Simulation summary

DFT-PBEsol run on Cs3La2ScS6 in No. 8 finished: cell volume per atom = 29 Å3/atom
MACE-MPA-0+D3(BJ) (machine-learned potential) run on Hg6BeS2Se5 in No. 160 finished: minimum optical phonon frequency ω_min at the Γ point (imaginary modes negative) = 11.90 cm^-1
PET-MAD-S 1.6 (machine-learned potential) run on Al4N2AsSb in No. 25 finished: cell volume per atom = 17 Å3/atom
DFT (r2SCAN) run on Mg2ZnCdSe4 in No. 8, (010)-plane biaxial strain: +2% finished: minimum optical phonon frequency ω_min at the Γ point (imaginary modes negative) = 46.60 cm^-1, relative permittivity εr (electronic contribution, averaged over directions) = 5.222, static refractive index n(0) averaged over directions = 2.285
DFT (r2SCAN) run on TaNO in No. 109 finished: enthalpy of formation = -2.1 eV/atom
SevenNet-0+D3(BJ) (machine-learned potential) run on chalcopyrite CuBS2 finished: enthalpy of formation = -0.5 eV/atom
hybrid DFT (HSE06) run on Ga4Al2N3As3 in No. 115 finished: density of electronic states g(E) within roughly 0.4 eV on either side of the Fermi level = 0.081 states/eV per atom
GFN1-xTB (tight binding) run on ordered Sn0.25Si0.75 in No. 115 finished: cell volume per atom = 24 Å3/atom
DFT (r2SCAN) run on MgAl2SiO6 in No. 148 finished: hole eff. mass (directional harmonic avg.) = 1.965 mₑ
hybrid DFT (HSE06) run on NbO-type MoN finished: density of electronic states g(E) within roughly 0.2 eV on either side of the Fermi level = 0.278 states/eV per atom
WC run on TeO3 in R-3c, -4.5% biaxial strain in the (11-20) plane finished: calculated lowest direct bandgap = 2.019 eV
AM05 run on Mg2SnO4 in No. 164 (remark: doubtful: it includes the strain energy of another functional's geometry) finished: enthalpy of formation = -2.0 eV/atom
hybrid DFT (HSE06) run on MgCu2PbTe4 in No. 121 finished: enthalpy of formation = -0.4 eV/atom
hybrid DFT (HSE06) run on Hf3NbC2Si2 in No. 156 finished: calculated band gap = 0.0 eV
DFT (LDA) run on Cs3WO3F3 in No. 146 (remark: doubtful) finished: me* = 3.16 mₑ
hybrid DFT (HSE06) run on InRuAs in P-62m (remark: doubtful: it includes the strain energy of another functional's geometry) finished: enthalpy of formation = 0.1 eV/atom
DFT (r2SCAN) run on LiHgBiF6 in P3, +1% uniaxial strain along [0001] (remark: doubtful: two programs disagree under PBEsol) finished: static k value = 42
revTPSS run on MAX-phase V2CGe, pressurized to 9 GPa finished: density of electronic states g(E) within roughly 0.2 eV on either side of the Fermi level = 0.603 states/eV per atom
BLYP run on CsYW2O8 in No. 164 finished: calculated lowest direct bandgap = 4.493 eV
SCAN0 run on CdZnSSe in No. 156 finished: calculated band gap = 3.1 eV [observed: Cd0.5Zn0.5S0.5Se0.5 (wurtzite, P63mc): band gap = 2.43 eV (film, 300 K, optical transmission)]
DFT (r2SCAN) run on ScAl3Si2O10 in No. 34 finished: enthalpy of formation = -3.3 eV/atom
optB86b-vdW run on InGa2BAs4 in R3m, -1.6% biaxial strain in the (0001) plane finished: density of electronic states g(E) within roughly 0.2 eV on either side of the Fermi level = 0.035 states/eV per atom
DFT-PBEsol run on CrZnAl2 in No. 119 finished: cell volume per atom = 13 Å3/atom
DFT (r2SCAN) run on In2AlN3 in No. 36 finished: cell volume per atom = 14 Å3/atom
DFT-PBEsol run on InGa2Al3Sb6 in No. 156, pressurized to 4 GPa finished: minimum optical phonon frequency ω_min at the Γ point (imaginary modes negative) = 23.23 cm^-1
PET-MAD-S 1.6 (machine-learned potential) run on AlB2-type TaB2 (remark: without LO-TO splitting) finished: ω_max(Γ) = 831 cm^-1
PET-MAD-S 1.6 (machine-learned potential) run on K2CaCdBi2 in No. 115 finished: cell volume per atom = 36 Å3/atom
BEEF-vdW run on VCr3 in No. 71 finished: cell volume per atom = 12 Å3/atom
DFT (r2SCAN) run on ZnCd2Al3Bi3Se3 in No. 8 finished: cell volume per atom = 29 Å3/atom
DFT (r2SCAN) run on MgAl2GeO6 in No. 146, same cell size and shape as MgAl2SnO6 finished: mean nearest-neighbour distance = 1.919 Å, average distance from the Ge site to its 6 nearest neighbors = 1.939 Å
DFT-PBEsol run on YSc2InN in No. 123, uniaxial strain ε = +1.5% along [110] finished: density of electronic states g(E) within roughly 0.2 eV on either side of the Fermi level = 0.461 states/eV per atom, ΔE vs. the undeformed cell = 2.784 meV per atom, uniaxial tensile stress (negative in compression) = 3.138 GPa
hybrid DFT (HSE06) run on ScMnPt2 in No. 139 finished: minimum optical phonon frequency ω_min at the Γ point (imaginary modes negative) = 102.0 cm^-1